Simulation summary

SevenNet-0 (machine-learned potential) predicts that monoclinic Bi₂Al₂Li₃ in C2/m has a bulk elastic modulus of 16 GPa.
PBEsol predicts that SnV4Ge5 in Imm2 has an enthalpy of formation of 0.1 eV/atom.
rev-vdW-DF2 predicts that trigonal TaSbI in P3m1 (with the lattice vectors of TaAsI) has a DOS within ~0.2 eV of EF of 0.635 states/eV per atom and an average vF of 4.765 10⁵ m/s.
PBE+U predicts that Ba4TiCr3O12 in Cmmm has a maximum atom-resolved spin moment of 2.430 μ_B.
r2SCAN+D3(BJ) predicts that alpha-quartz SiO₂ (remark: doubtful: it includes the strain energy of another functional's geometry) has an enthalpy of formation of -3.1 eV/atom. Measurements on it find a formation enthalpy of -910.6 kJ/mol (298.15 K, CODATA key value).
LDA predicts that Cu4In3GaO8 in P2/m (remark: doubtful) has a mh* (harmonic average over directions) of 2.827 m_0.
PBE gives cubic VK₂PO₆ in Fm3̄m (9 GPa) a lowest ω_opt(Γ) (< 0 if imaginary) of -165.0 1/cm and an optical anisotropy Δn (ne − no) of 0.000.
PET-OMat-S (machine-learned potential) predicts that trigonal Cd₂LaGe₂ in P3̄m1 has a Hill shear modulus of 18.09 GPa, a polycrystalline Young's modulus (Hill) of 48.96 GPa, a C11 of 96.64 GPa, a C12 of 39.61 GPa, a C13 of 37.65 GPa and a C33 of 79.06 GPa.
GFN1-xTB (tight binding) predicts that a 2D sheet of WS₂ (εyy = +2%, other strain components zero, y in-plane and ⊥ shortest lattice vector) has an E_strain of 4.132 meV per atom and a uniaxial stress (tension positive) of 2.171 N/m.
HSE06@PBE predicts that tetragonal ordered W₀.₇₅Mo₀.₂₅O₃ in P4 has a theoretical bandgap energy of 2.3 eV.
PBE gives CsCu3S2 in P-3m1 (-4.5% uniaxial strain along [1-100]) a volume of 28 A^3/atom.
PET-OMAD-S+D3(BJ) (machine-learned potential) predicts that monoclinic Cd₂Mg₂SeTe₃ in Cm (uniaxial [001] strain of -0.8%) has a volume of 31 A^3/atom.
HSE06 gives rhombohedral Al₂NP in R3m (biaxial ε∥ = +2.4%, (0001) plane) a theoretical bandgap energy of 0.4 eV.
PBE+D3(BJ) predicts that hexagonal MoBr₃ in P6₃/mcm (biaxial ε∥ = -0.8%, (101̄0) plane) has a volume of 28 A^3/atom. When unstrained MoBr3 (Pmmn) is measured, the volume is 28.53 Å³/atom (diffraction).
optB86b-vdW gives orthorhombic GaMg₂AgSe₄ in Pmn2₁ (biaxial ε∥ = +3.6%, (010) plane) a CBM effective mass of 0.14 m_0.
r²SCAN predicts that hexagonal SrKCO₃F in P6̄m2 has a volume of 16 A^3/atom. Measurements on SrKCO3F (P-6m2) find a volume of 16.07 Å³/atom (293 K, diffraction).
PET-OMat-S (machine-learned potential) predicts that hexagonal AgNi in P6̄m2 has a C44 of 38.82 GPa.
PBE gives a 2D sheet of Fe₂PCl a magnetic moment of 1.3 μB per atom.
PBE gives monoclinic Cd₆TeS₃Se₂ in Cm ((001) plane strained biaxially by +1%, remaining dimensions unchanged) (remark: doubtful) a mh* (harmonic average over directions) of 0.244 m_0.
PBE+D3(BJ) gives tetragonal In₄SbAs₂P in P4̄2m (remark: doubtful: it includes the strain energy of another functional's geometry) an enthalpy of formation of -0.1 eV/atom.
PET-OMat-S (machine-learned potential) gives monoclinic V₂Cs₄S₅ in Cm a lowest ω_opt(Γ) (< 0 if imaginary) of -26.69 1/cm.
PBE gives Hf3ZrO8 in P-4m2 (+3% biaxial strain in the (110) plane) an a of 3.630 Å, a cell length c of 10.80 Å, a density of 8.815 g/cm3, a mean nearest-neighbour distance of 2.065 Å, a minimum distance from Zr to its nearest neighbors of 2.073 Å and a distance from zirconium to the furthest atom in its first coordination sphere of 2.073 Å.
PBE predicts that monoclinic AlGa₃In₂N₆ in Cm ((100) plane strained biaxially by +2.4%, remaining dimensions unchanged) has a CBM effective mass of 0.10 m_0.
PBE gives trigonal Zn₃SSeTe in P3m1 (remark: without LO-TO splitting) a highest-frequency Γ mode without LO–TO splitting of 293 1/cm.
PBEsol predicts that a sheet of Hf2SSe3 has an IP of 5.6 eV.
PET-OMAD-S (machine-learned potential) predicts that orthorhombic ordered Sn₀.₅Ge₀.₅O₂ in Pmn2₁ (uniaxial [100] strain of +2%) has a volume of 11 A^3/atom.
HSE06@PBE predicts that orthorhombic Ga₂MgGeN₄ in Pmm2 has a theoretical direct gap Eg,dir of 2.388 eV.
PBE+U predicts that orthorhombic CrKAsO₄ in Pna2₁ has a volume of 16 A^3/atom.
PBEsol predicts that tetragonal TaN in I4₁md has a CBM effective mass of 0.45 m_0.
PBE+D3 gives monoclinic GeSiAs₂Cl₂ in C2 a lowest ω_opt(Γ) (< 0 if imaginary) of -26.71 1/cm.
PBEsol gives monoclinic ordered Sc₀.₆Ga₀.₄N in C2/m ((001) plane strained biaxially by -2.25%, remaining dimensions unchanged) a mh* (harmonic average over directions) of 0.484 m_0, an E_strain of 19.15 meV per atom and an average in-plane stress (tensile positive) of -13.30 GPa.
PBEsol gives rhombohedral Ta₂LiKO₆ in R32 (1.5 GPa) a theoretical bandgap energy of 2.6 eV.